Computed values

formula & symmetry & system & functional & remark & result & expt. \\
\hline
Ag2PbAsI & P3m1 & - & DFT (PBE) & - & V/N 28.9 Å3/atom & - \\
hexagonal NbSiC2 & #186 & - & PET-OMat-S (machine-learned potential) & - & V/N 12.5 Å3/atom & - \\
monoclinic SnSi7 & #8 & - & GFN1-xTB (tight binding) & - & V/N 23.0 Å3/atom & - \\
Cs2Cu2Cl3I3 & Cm & - & LAK & doubtful: it includes the strain energy of another functional's geometry & formation energy per atom -1.22 eV atom⁻¹ & - \\
cubic ZrO2 & - & - & PBE0@PBE & - & calculated Eg^dir 6.366 eV & ZrO2 (monoclinic, P21/c): smallest direct gap 5.3 eV (electron energy loss spectroscopy) \\
cubic perovskite MnCsF3 & - & - & DFT (PBE) & not the ground state & B0 59 GPa & - \\
orthorhombic Mo2WN3 & #36 & at 5 GPa & DFT (r2SCAN) & - & V/N 9.9 Å3/atom & - \\
cubic Mn & #225 & - & PET-OMat-S (machine-learned potential) & - & V/N 11.2 Å3/atom & Mn (I-43m): volume 12.21 Å³/atom (298 K, diffraction) \\
monoclinic IrNb3Si4 & #6 & - & DFT (PBEsol) & - & formation energy per atom -0.52 eV atom⁻¹ & - \\
Ni2HfTiO6 & R3 & +1.6% biaxial strain in the (0001) plane & DFT (r2SCAN) & - & V/N 10.8 Å3/atom & - \\
cubic PbLi2 & #227 & - & PET-OMat-S (machine-learned potential) & - & V/N 21.3 Å3/atom & - \\
rock-salt VN & #225 & - & DFT (PBEsol) & doubtful: the cell's symmetry or starting geometry may have kept it from a lower structure & B0 345 GPa & VN (Fm-3m): bulk modulus 267.7 GPa (film, from elastic constants measured by line-focus acoustic microscopy) \\